Simulation summary

DFT-r2SCAN run on zirconium cobalt silicide (Zr3CoSi3) (C2/m) finished: calculated band gap = 0.00 eV
DFT-HSE06 run on ordered In0.75Ga0.25P (P-43m) finished: calculated band gap = 1.58 eV [expt.: In0.75Ga0.25P (P63mc): band gap = 1.6 eV (nanostructure, 10 K, photoluminescence assigned to band-to-band emission)]